Calculated properties

* ZnGa2SnN4 in I-4: PBEsol (remark: doubtful) ε(0) 12.3
* Cs6OS2 in P-3m1, no. 164: PBEsol lowest q = 0 optical phonon frequency ν_opt (minus sign if imaginary) -30.93 cm-1, one-third of the trace of the high-frequency dielectric tensor 4.401, directionally averaged long-wavelength refractive index 2.098, optical anisotropy Δn (n_e − n_o) 0.012
* scandium monosulphide in P63/mmc, no. 194: vdW-DF-C09 mean atomic volume 17.5 A^3/atom [expt.: ScS (Fm-3m): volume = 17.23 Å³/atom (diffraction)]
* Al4CdP4Se in R3m, no. 160: mBEEF effective mass of electrons 0.37 m_0